DFT results

Task: estimate the HSE06@PBE result for orthorhombic zinc silicon nitride (#33) (+1.5% axial strain along [100] at fixed cross-section).
Answer: theoretical min. direct gap 5.127 eV

Task: estimate the SevenNet-0 (machine-learned potential) result for W5Mo2 (Fmmm) (+0.75% biaxial strain in the (100) plane).
Answer: total energy per atom referenced to zero strain 1.469 meV/atom and mean in-plane normal stress in the tension-positive convention 1.857 GPa

Q: What does PET-OMat-S (machine-learned potential) give for CoPtGeSi (#6)?
A: The G_H is 70.35 GPa and the aggregate Young's modulus Y (VRH) is 184.6 GPa.

Task: estimate the r2SCAN result for Na2V3SeO8 (R-3m).
Answer: net magnetic moment μ 0.36 μB/atom

Q: What does PET-OMat-S (machine-learned potential) give for FeSi-type RuGe?
A: The E_form is -0.25 eV per atom.

Q: What does rigid-ion Morse (force field) give for ilmenite-type zinc metagermanate (#148) ((10-10) biaxial strain, ε = +1%)?
A: The total energy per atom referenced to zero strain is 2.060 meV/atom and the mean in-plane normal stress in the tension-positive convention is 3.333 GPa.

Q: What does LDA give for BiTaTe4 (#10)?
A: The average DOS within approximately ±0.2 eV of the Fermi level is 0.308 states/eV per atom.

Q: What does GW (G0W0@PBE) give for In2GaP3 (#119) (-3% biaxial strain parallel to (001), zero out-of-plane strain)?
A: The theoretical band gap E_g is 1.85 eV.

Q: What does PBE give for PdNi3Si8 (#123)?
A: The E_form is -0.31 eV per atom.

Q: What does PBEsol give for Li2TaSbO6 (#83) (remark: doubtful: it includes the strain energy of another functional's geometry)?
A: The E_form is -2.13 eV per atom.

Q: What does GFN1-xTB (tight binding) give for GaAl6NAs6 (Imm2)?
A: The average volume per atom is 20.1 A^3/atom.

Task: estimate the PBE result for LaFeB2 (#76).
Answer: cell parameter a 4.067 Å and c-axis length 14.84 Å

Q: What does PET-OMAD-S (machine-learned potential) give for YSc2AlN4 (I4/mmm)?
A: The E_form is -1.69 eV per atom.

Task: estimate the MACE-MPA-0 (machine-learned potential) result for Ba2LaNbO6 (#123).
Answer: E_form -2.94 eV per atom

Q: What does r2SCAN+D3(BJ) give for Cu2ZnSnO4 (#99) (under 6 GPa) (remark: doubtful: the cell's symmetry or starting geometry may have kept it from a lower structure)?
A: The cell parameter a is 3.893 Å, the c-axis length is 6.456 Å, the crystallographic density D_x is 6.368 g/cm³, the mean distance to the closest neighbouring atom is 1.984 Å, the minimum first-shell coordination distance d_min of Cu is 1.950 Å and the longest Cu–neighbour distance in the first coordination sphere is 1.970 Å.

Task: estimate the PBEsol result for wurtzite cadmium oxide (#186) (remark: without LO-TO splitting).
Answer: top zone-centre optical mode 432 1/cm
In the lab, CdO (rocksalt, Fm-3m) shows a highest zone-centre phonon of 262 cm⁻¹ (infrared measurements).

Q: What does RPBE give for an atomically thin sheet of Ni2PClBr2 (+1.5% in-plane uniaxial strain perpendicular to the shortest lattice vector)?
A: The average DOS within approximately ±0.2 eV of the Fermi level is 0.415 states/eV per atom, the electron spin polarization in an energy window around E_F is 8.90 %, the largest on-site spin moment is 0.867 Bohr magnetons and the uniaxial stress (tension positive) is 0.622 N/m.

Task: estimate the PBEsol result for Pt (Fm-3m).
Answer: c44 79.85 GPa
When it is measured, the C44 is 76.5 GPa (fcc).

Q: What does SevenNet-l3i5 (machine-learned potential) give for PtNiGe (#194)?
A: The E_form is -0.33 eV per atom.

Task: estimate the PW91 result for Y2InN3 (#164).
Answer: G_H 85.53 GPa, aggregate Young's modulus Y (VRH) 216.4 GPa, c11 300.3 GPa, c12 92.92 GPa and c13 77.06 GPa

Q: What does PBEsol give for an atomically thin sheet of BiSbSTe2 (+1.5% in-plane biaxial strain) (remark: without LO-TO splitting)?
A: The top zone-centre optical mode is 225 1/cm.

Q: What does r2SCAN give for PbSrHfSnO6 (#47) (lattice fixed to that of BaSrHfSnO6) (remark: doubtful)?
A: The effective mass of electrons is 0.54 mₑ.

Task: estimate the PBEsol result for SnGe (C2/m).
Answer: N(E_F) 0.474 states/eV per atom

Task: estimate the PBE result for AlB3P4 (P-43m) (+0.5% uniaxial strain along [111]).
Answer: average volume per atom 14.0 A^3/atom

Task: estimate the MACE-MPA-0 (machine-learned potential) result for TiNiSi-type MnCoSi.
Answer: average volume per atom 12.0 A^3/atom
As measured, MnCoSi (Pnma) has a volume of 12.27 Å³/atom (diffraction).

Q: What does PBEsol give for In5GaAs6 (#157)?
A: The bulk modulus B_0 is 57 GPa.

Task: estimate the PBEsol result for Pb3Hf2O7 (I4/mmm).
Answer: E_form -2.34 eV per atom

Q: What does PBE give for wurtzite cadmium telluride (#186) (+3% biaxial strain parallel to (0001), zero out-of-plane strain) (remark: without LO-TO splitting)?
A: The top zone-centre optical mode is 126 1/cm.
Experimentally, unstrained CdTe (F-43m) has a highest zone-centre phonon of 141 cm⁻¹ (Raman scattering).

Task: estimate the PBEsol result for AgAlO2 (P63/mmc).
Answer: ε(0) 10.6

Task: estimate the PBE+D3 result for PbHg4S5 (#44) ((100) biaxial strain, ε = +1%).
Answer: effective mass of electrons 0.55 mₑ

Task: estimate the GW (G0W0@PBEsol) result for vacancy-ordered double perovskite cesium hexachlorotitanate (under 1.5 GPa).
Answer: theoretical band gap E_g 4.75 eV
In the lab, Cs2TiCl6 (Fm-3m) shows an optical gap of 2.54 eV (film, optical absorption onset).

Task: estimate the PBE result for MoReS2Se2 (#156) (remark: doubtful: it includes the strain energy of another functional's geometry).
Answer: E_form -0.48 eV per atom